Calculated properties

Formula  Symmetry  System  experiment  Functional  Computed energy gap [eV]
monoclinic ZnFeO2  C2/m, monoclinic  -  -  r2SCAN+U  0.80
monoclinic RbGe3AsS5  C2, monoclinic  -  -  HSE06  1.99
monoclinic Mn4TaS8  C2/m, monoclinic  -  -  r2SCAN  0.00
rhombohedral Cs2HfTe6  R32, rhombohedral  -  -  r2SCAN+rVV10  0.90
rhombohedral CaCdO2  R-3m, rhombohedral  -  Cd0.5Ca0.5O (alloy, Fm-3m): optical gap = 2.83 eV  DD-r2SCANH with spin-orbit coupling  4.37
monoclinic Li2PdCl4  C2/m, monoclinic  -  -  HSEsol  2.45
Zn2Sc2(CN2)5  C2/m  -  -  r2SCAN+D4  2.81
trigonal BaFeMo2O8  P-3m1, trigonal  -  -  r2SCAN  0.40
wurtzite CdTe  P63mc  -  CdTe (P63mc): band gap = 1.47 eV (film, UV-Vis absorption)  PBE  0.62
orthorhombic MnVF4  Cmmm, orthorhombic  -  -  r2SCAN+U  1.95
orthorhombic CuHS  P212121, orthorhombic  -  -  HSEsol  2.89
rhombohedral CsAsF6  R-3, rhombohedral  -  -  GW (G0W0@r2SCAN)  11.35
rhombohedral Ba5Ta4S15  R-3m, rhombohedral  -  -  HSEsol  0.72
rhombohedral BaBi2S4  R-3m, rhombohedral  -  -  HSE06  1.67
rhombohedral LiBePO4  R3, rhombohedral  -  -  GW (G0W0@r2SCAN)  10.02
orthorhombic FeSn3  Cmce, orthorhombic  -  -  PBE  0.00
monoclinic LiAlSiS4  Pc, monoclinic  -  -  DD-r2SCANH  5.40
K4W2OCl10  I4/mmm  -  -  r2SCAN+rVV10  1.32
Pa2InGe2  P4/mbm  no spin  -  r2SCAN  0.00
trigonal ZnCN2  P3121, trigonal  -  ZnCN2 (I-42d): band gap = 4.32 eV (indirect gap)  HSE06  5.18
BaCdSi4S10  I-4  -  -  HSE06  4.08
tetragonal K2TlClF4  P4/mmm, tetragonal  -  -  r2SCAN  1.41
tetragonal BaCu3H5  I4/mcm, tetragonal  -  -  r2SCAN  0.31
Zr5InPb3  P63/mcm  -  -  r2SCAN  0.00
tetragonal BaCO3  P-421m, tetragonal  -  -  HSE06  5.40
orthorhombic KNaTe  Pnma, orthorhombic  -  -  HSE06  2.82
cubic In2ZrBr6  Fm-3m, cubic  -  -  HSEsol  3.30
Sr2CoWO6  P21/c  -  -  r2SCAN+U  2.65
orthorhombic CuMgVO4  Cmcm, orthorhombic  -  -  HSE06  2.64
Na2Mn2Cl7  C2/m  -  -  r2SCANh  0.82
tetragonal CuAu2TaSe4  P-42m, tetragonal  -  -  HSE06  1.47
cubic NaTl2InF6  Fm-3m, cubic  -  -  HSE06  5.43